First-principles data

Within DFT-r2SCAN, ScNaRb<sub>2</sub>F<sub>6</sub> in Fm-3m, #225 is found to have a shear modulus μ of 27 GPa and a Young's modulus of 68 GPa. Within DFT-r2SCAN, ditungsten boride (W<sub>2</sub>B) in I4/m, #87 is found to have a shear modulus μ of 174 GPa and a Young's modulus of 447 GPa. Within DFT-r2SCAN, Fe5Si in P-3m1 is found to have a shear modulus μ of 50 GPa and a Young's modulus of 138 GPa. When Li2O (Fm-3m) is measured, the Young's modulus is 140 GPa (ceramic). antifluorite lithium oxide was studied in DFT-r2SCAN, where its shear modulus μ equals 76 GPa and its Young's modulus equals 176 GPa. Within DFT-r2SCAN, Ba<sub>3</sub>Br<sub>4</sub>Cl<sub>2</sub> in P1, #1 is found to have a shear modulus μ of 13 GPa and a Young's modulus of 35 GPa. Within r2SCAN+rVV10, InPd<sub>2</sub>La in P6<sub>3</sub>/mmc, #194 is found to have a shear modulus μ of 33 GPa and a Young's modulus of 88 GPa. Within DFT-r2SCAN, ScCo in Pm-3m is found to have a shear modulus μ of 67 GPa and a Young's modulus of 165 GPa. GaCo<sub>4</sub>Sr<sub>2</sub>Si<sub>3</sub> in P4mm, #99 was studied in DFT-PBEsol, where its shear modulus μ equals 63 GPa and its Young's modulus equals 151 GPa. Measurements on GaSb (F-43m) find a shear modulus of 35.4 GPa (zincblende, isotropic polycrystal average) and a Young's modulus of 76 GPa (cubic, 298 K). Within r2SCAN+rVV10, zinc-blende gallium antimonide in F-43m, #216 is found to have a shear modulus μ of 35 GPa and a Young's modulus of 87 GPa. Within DFT-r2SCAN, ZnCu<sub>2</sub>SiSe<sub>3</sub>S in Cm, #8 is found to have a shear modulus μ of 33 GPa and a Young's modulus of 86 GPa. Within DFT-r2SCAN, Ir2Si in Pnma is found to have a shear modulus μ of 118 GPa and a Young's modulus of 314 GPa. Within r2SCAN+rVV10, SbTeBr in Pnma, #62 is found to have a shear modulus μ of 6 GPa and a Young's modulus of 16 GPa. Within DFT-r2SCAN, Ca<sub>2</sub>O<sub>2</sub>Cl<sub>2</sub> in C2/m, #12 is found to have a shear modulus μ of 12 GPa and a Young's modulus of 29 GPa. Within DFT-r2SCAN, NiLa<sub>3</sub>Ge<sub>2</sub> in Pnma, #62 is found to have a shear modulus μ of 29 GPa and a Young's modulus of 75 GPa. Within DFT-r2SCAN, Ba3Pd7B2 in R-3m is found to have a shear modulus μ of 33 GPa and a Young's modulus of 88 GPa. Within DFT-r2SCAN, BiNa<sub>3</sub>O<sub>3</sub> in I-43m, #217 is found to have a shear modulus μ of 29 GPa and a Young's modulus of 71 GPa. Within DFT-r2SCAN, Y<sub>4</sub>TlS<sub>3</sub> in P6<sub>3</sub>/mmc, #194 is found to have a shear modulus μ of 44 GPa and a Young's modulus of 112 GPa. V<sub>3</sub>B<sub>2</sub> in P4/mbm, #127 was studied in DFT-r2SCAN, where its shear modulus μ equals 215 GPa and its Young's modulus equals 509 GPa. Ni<sub>4</sub>MgAs<sub>2</sub> in P4<sub>2</sub>/mnm, #136 was studied in DFT-r2SCAN, where its shear modulus μ equals 43 GPa and its Young's modulus equals 119 GPa. Within DFT-r2SCAN, Co<sub>2</sub>Fe<sub>2</sub>Ge in R-3m, #166 is found to have a shear modulus μ of 103 GPa and a Young's modulus of 263 GPa. Co<sub>5</sub>Fe<sub>11</sub> in P4/mmm, #123 was studied in DFT-r2SCAN, where its shear modulus μ equals 110 GPa and its Young's modulus equals 278 GPa. As measured, RbF (Fm-3m) has a shear modulus of 12.7 GPa (single crystal, Voigt-Reuss-Hill average of single-crystal constants). As measured, RbF (NaCl structure, Fm-3m) has a Young's modulus of 33.35 GPa (polycrystal, 298 K, Voigt-Reuss-Hill average of single-crystal constants, from single-crystal elastic constants). Within DFT-r2SCAN, rock-salt RbF in Fm-3m (no spin) is found to have a shear modulus μ of 14.5 GPa and a Young's modulus of 37.4 GPa. Within DFT-r2SCAN, Ni<sub>8</sub>La<sub>16</sub>O<sub>33</sub> in I-4, #82 is found to have a shear modulus μ of 69 GPa and a Young's modulus of 175 GPa. Mn<sub>3</sub>As<sub>2</sub> in C2/m, #12 was studied in DFT-r2SCAN, where its shear modulus μ equals 37 GPa and its Young's modulus equals 94 GPa.